First-principles data

## Se (P3121), -1.5% biaxial strain in the (0001) plane
PET-OMat-S+D3(BJ) (machine-learned potential) results
remark: without LO-TO splitting
highest Γ-point phonon frequency: 205 cm-1
experimental value: unstrained Se (trigonal, P3121): highest zone-centre phonon 237 cm⁻¹ (A1 Raman)

## Sn₂GeSi₂ (R3m)
DFT (LDA) results
density of states within about 0.2 eV of the Fermi energy: 0.023 states/eV per atom

## PbSiGe2 (P3m1)
DFT-PBE results
V/N: 27 Å^3/atom

## Mo3SnSe8 (P-6m2), on the lattice of Mo3SnS8
DFT-r2SCAN results
density of states within about 0.4 eV of the Fermi energy: 0.186 states/eV per atom

## In₂SeS, 2D sheet
HSE06@PBE results
remark: doubtful
ionization potential: 6.7 eV

## Al2CTe (R3m), +3% shear strain between [1-100] and [0001]
DFT-HSE06 results
theoretical minimum direct energy gap: 1.090 eV

## PdAgCuSb (P3m1)
DFT-PBEsol results
remark: without LO-TO splitting
highest Γ-point phonon frequency: 202 cm-1

## AlCrCSi (R3m), at 6 GPa
DFT-PBE results
remark: doubtful
unit cell dimension c: 18.51 Å

## B1 AlN, at 3 GPa
GW (G₀W₀@PBEsol) results
theoretical minimum direct energy gap: 7.313 eV
experimental value: AlN (F-43m): smallest direct gap 5.93 eV (film, spectroscopic ellipsometry)

## Pb4C3Ge (P-4m2), +3% biaxial strain in the (001) plane, other dimensions held
revPBE+D3(BJ) results
mean in-plane normal stress in the tension-positive convention: 3.554 GPa

## NaAgI2O6 (Pc)
DFT-HSE06 results
theoretical electronic band gap: 3.5 eV

## GeSb₂Te₄, 2D sheet
MS2 results
remark: doubtful
conduction band minimum below the vacuum level: 4.2 eV

## Hf₃Ti₃N₄O₆ (Cm), -1.2% biaxial strain in the (001) plane
DFT-r2SCAN results
conduction-band effective mass: 1.05 m₀

## LiSbO₂ (P3m1)
r2SCAN+rVV10 results
remark: doubtful: it relaxed to a cell whose proportions differ from the given one's by over 8%
m_h* (harmonic average over directions): 1.497 m₀

## Ac2ZnHg (Fm-3m)
DFT-PBEsol results
E_f: -0.4 eV atom⁻¹

## ZrCoAs (zirconium cobalt arsenide) (P-42m)
DFT-PBE results
V/N: 17 Å^3/atom

## Ga₅Al₅C₆P₂ (P3m1)
MACE-MPA-0 (machine-learned potential) results
bulk modulus B: 128 GPa

## Pr₂O₃ (praseodymium oxide) (P-3m1), -1% uniaxial strain along [0001]
DFT-PBEsol results
theoretical electronic band gap: 0.0 eV
experimental value: unstrained Pr2O3 (P-3m1): band gap 3.9 eV (single crystal, optical absorption edge)

## Sr₂TiNbO₆ (strontium titanium niobium oxide) (P4/mmm), -1.6% biaxial strain in the (110) plane
DFT-PBEsol results
V/N: 12 Å^3/atom

## NbZr₃O₈ (niobium zirconium oxide) (I4/mmm), at 4.5 GPa
DFT-PBEsol results
density of states within about 0.4 eV of the Fermi energy: 0.329 states/eV per atom

## Ba4La2Fe7O15 (Cmmm)
PBE+U results
E_f: -2.4 eV atom⁻¹

## GaBNAs (P-6m2)
DFT (LDA) results
conduction-band effective mass: 0.29 m₀

## W₄S₃Se₅ (P3m1), P3m1 order with 25% unlike pairs
HSEsol results
theoretical electronic band gap: 1.1 eV

## HfTaTiO₆ (hafnium tantalum titanium oxide) (Imm2)
DFT-PBE results
E_f: -2.9 eV atom⁻¹